compound  space group  case  theory  remark  total magnetic moment per atom [μB/atom]  measured
Ru2Pt3Ag3  Pmm2  -  DFT-HSE06  -  0.75  -
Ga5NiU  P4/mmm, No. 123  -  PBEsol+SOC  not the ground state  0.08  -
CuCoPt4Ru2  C222, No. 21  -  DFT (LDA)  -  0.18  -
Ni4CoY2Si3  P-4m2, No. 115  under uniaxial strain of -1% in the [100] direction  DFT-PBEsol  -  0.20  -
Al2CoRh  Pm-3m, No. 221  -  TASK  -  0.08  -
TaFeNi2  P4/mmm  -  DFT-HSE06  doubtful: the cell isn't fully relaxed  0.22  -
UAsTe  P4/nmm, No. 129  (001) in-plane biaxial strain of +3%  DFT-PBEsol  -  0.71  unstrained UAsTe (I4/mmm): saturation moment per atom = 0.43 μB (magnetization)
Ce2Se2BrCl  P-4m2, No. 115  under uniaxial strain of -1% in the [001] direction  PBEsol+SOC  -  0.30  -